DFT-r2SCAN run on monoclinic Hf2FeCo6 [C2/m], +3% biaxial strain parallel to (010), zero out-of-plane strain finished: magnetization M = 1.21 μB/atom
r2SCAN+SOC run on trigonal Sc3UCo6Ge2 [P3m1] finished: DOS within ~0.4 eV of EF = 0.996 states/eV per atom
PBEsol+D3(BJ) run on tetragonal AgPS2 [P4mm] (remark: without LO-TO splitting) finished: highest-frequency Γ mode without LO–TO splitting = 478 1/cm
DFT-r2SCAN run on rhombohedral Sb2S3 [R-3c] finished: mean atomic volume = 28.1 Å^3/atom [measured: Sb2S3 (Pnma): volume = 24.30 Å³/atom (diffraction)]